Simulation summary

rSCAN predicts that CsRbLi2Br2Cl2 [Amm2, no. 38] (remark: doubtful: it includes the strain energy of another functional's geometry) has an energy of mixing from CsRbLi2Br4 and CsRbLi2Cl4 in the Amm2 structure of 20.50 meV/atom. r²SCAN gives AlB2PAs2 [Imm2] (+1% uniaxial strain along [010]) a volume of 16 Å³/atom. r²SCAN predicts that MnFe2Co3 [P4/mmm, no. 123] has a formation energy of -0.2 eV/atom. Measurements on MgWO4 (wolframite, monoclinic, P2/c) find a band gap of 4.06 eV. r²SCAN gives MgWO4 [I4_1/a, no. 88] a calculated band gap of 3.4 eV. RPA@r2SCAN gives ScPdCuSn [F-43m, no. 216] a formation energy of -0.7 eV/atom. GLLB-SC predicts that SrSnH6 [Fm-3m, no. 225] (remark: doubtful) has a hole mass (harmonic mean over directions) of 1.216 m_e. r2SCAN+D3(BJ)-ATM gives La2ScAlO6 [P-6m2, no. 187] a mean electron effective mass of 0.59 m_e. GGA-PBEsol gives L10 TaIr (+1.5% axial strain in the [100] direction) a density of states within about 0.2 eV of the Fermi level of 0.730 states/eV per atom, a mean Fermi velocity of 6.368 10⁵ m/s, an energy relative to the unstrained cell of 4.016 meV/atom and a uniaxial stress, positive in tension of 5.325 GPa. GGA-PBEsol gives Sr2Pt2GaGe [P4mm, no. 99] a density of 8.371 g/cm³, a mean distance to the nearest neighbour of 2.767 Å, a lattice constant a of 4.436 Å, a lattice constant c of 7.135 Å and a mean distance from the Pt site to its 4 nearest neighbours of 2.566 Å. HSE predicts that AgAlSSe [I2_12_12_1, no. 24] has a calculated band gap of 2.7 eV. r²SCAN gives SnSiS4 [I-4, no. 82] a highest zone-centre vibration of the computed cell of 544.2 cm⁻¹ and an energy of mixing from SiS2 and SnS2 in the I-42d structure of -18.11 meV/atom. GGA-PBEsol predicts that HfTi2Ru3 [P4/mmm] has a volume of 15 Å³/atom.